- Ca2NF in No. 164: PET-MAD-S 1.6 (machine-learned potential) G_Hill 29.43 GPa, E_Hill 77.70 GPa, C11 146.9 GPa, C12 48.50 GPa, C13 19.10 GPa, C33 180.5 GPa
- bismuth vanadium oxide (Bi2V2O7) in No. 227: PBE+U magnetization M 0.2 μB/atom
- MgZnO2 in Cm: PBE+D3(BJ) average electron effective mass 0.26 m_0
- FeCoZnSi in F-43m, at 3 GPa: BLYP magnetization M 0.9 μB/atom
- tungsten molybdenum nitride (WMoN2) in No. 164, [0001] axis strained uniaxially by +1.5%: revPBE calculated energy gap 0.0 eV
- Mg2Zn5O7 in Cm: SevenNet-0 (machine-learned potential) ΔE_f -1.8 eV/atom
- cesium lead oxide (Cs2PbO3) in No. 36: TPSS average electron effective mass 0.50 m_0
- Ge2Bi2Te5 in No. 8, biaxial ε_∥ = +0.8%, (001) plane: DFT (LDA) (remark: doubtful: the gap is so narrow that the bands may be crossed or inverted) calculated minimum direct band gap 0.189 eV
- LuCo6Ge6 in P6/mmm: DFT-r2SCAN cell volume per atom 13 Å³/atom
- tin sulfide (SnS2) in No. 122: DFT-r2SCAN (remark: doubtful: it includes the strain energy of another functional's geometry) energy difference ΔE with respect to the Fd-3m phase 76.37 meV per atom
- B2 RuTi in No. 221: DFT (LDA) cell volume per atom 14 Å³/atom [measured: volume = 14.42 Å³/atom (diffraction)]
- PbHfO2S in No. 123, under 15 GPa: optB88-vdW average electron effective mass 0.16 m_0